Simulation summary

PET-MAD-S 1.6 (machine-learned potential) run on ilmenite MgO3Ti, at 5 GPa finished: volume per atom = 9.9 Å3/atom [experimental value: MgO3Ti (R-3) at ambient pressure: volume = 10.26 Å³/atom (diffraction)]
HSE06@PBE run on Li2S4SnSr (I-42m, no. 121), at 1 GPa finished: calculated min. direct gap = 3.568 eV [experimental value: Li2S4SnSr (I-42m) at ambient pressure: band gap = 3.1 eV (powder, optical absorption edge)]
HSE06@PBE run on vacancy-ordered double perovskite Br6Rb2Se (Fm-3m, no. 225) finished: calculated E_g = 2.50 eV
PBE+D3(BJ) run on BaGeCO (P3m1) finished: effective mass of electrons = 0.14 m_e
HSE06@PBE run on SSeZn2 (P3m1, no. 156), +0.75% (0001) biaxial strain finished: calculated E_g = 2.55 eV
DFT-r2SCAN run on Cu3In4 (I4/mmm, no. 139) finished: volume per atom = 19.2 Å3/atom
SCAN run on cubic AlF3, uniaxial strain ε = -1.5% along [001] finished: E(ε) − E(0) = 3.954 meV/atom, tension-positive uniaxial stress = -5.365 GPa
PBE+D3(BJ) run on Mo2Se3Te (Pmm2, no. 25), -0.75% (010) biaxial strain (remark: doubtful) finished: effective mass of electrons = 0.74 m_e
PET-MAD-S 1.6 (machine-learned potential) run on InN2Sc (Pmmn, no. 59) finished: volume per atom = 11.9 Å3/atom
MACE-MPA-0 (machine-learned potential) run on HfTaNbC3 (P3m1), -3% uniaxial strain along [0001] finished: E(ε) − E(0) = 16.03 meV/atom, tension-positive uniaxial stress = -14.60 GPa
B3PW91 run on PbSSeSn (Pm, no. 6) finished: calculated min. direct gap = 1.801 eV
DFT-PBEsol run on GeSe4Sn, 2D form, lattice parameters set to ZrSnSe4 values finished: electron affinity χ = 5.80 eV
GW (G₀W₀@PBE) run on SnSiO4 (Cmmm) finished: calculated E_g = 4.14 eV
DFT-PBE run on Sm2NiC4 (Ibam) (remark: 4f levels left out) finished: calculated E_CBM − E_VBM over the mesh k-points only (may exceed the true E_g, taken as 0 if below 0.1 eV) = 0.00 eV
PBE+U run on SrAs2V2O8 (R-3) finished: a-axis lattice constant = 5.086 Å, unit-cell parameter c = 23.08 Å
DFT (LDA) run on LiNa3S4 (P-3m1, no. 164) finished: calculated min. direct gap = 1.201 eV
PET-OMat-S (machine-learned potential) run on I2KN2Sc (P4/mbm, no. 127) finished: modulus of rigidity (Hill average) = 10.07 GPa, E_VRH = 26.72 GPa
TPSS run on Ba2AlTaO6 (Fm-3m) finished: calculated E_g = 3.69 eV
r2SCAN+D3(BJ) run on AlCuTe2 (P3m1, no. 156), at 6 GPa finished: volume per atom = 24.8 Å3/atom
DFT-PBE run on Fe15Ga2Y2 (R-3m, no. 166) finished: maximum site-projected spin moment = 2.200 μB
PBE+D3(BJ) run on Mo3S8W (Imm2, no. 44), +1.5% (010) biaxial strain finished: volume per atom = 17.7 Å3/atom
GFN1-xTB (tight binding) run on CoPtNi2Si4 (Pm), +1% uniaxial strain along [001] (remark: doubtful: it relaxed to a cell whose proportions differ from the given one's by over 8%) finished: volume per atom = 14.0 Å3/atom
PET-MAD-S 1.6 (machine-learned potential) run on yuanjiangite (AuSn), uniaxial strain ε = -1% along [11-20] finished: E(ε) − E(0) = 0.436 meV/atom, tension-positive uniaxial stress = -0.585 GPa
PBE+D3(BJ) run on NbSSe3W (P3m1, no. 156), +1% (0001) biaxial strain finished: calculated E_g = 0.00 eV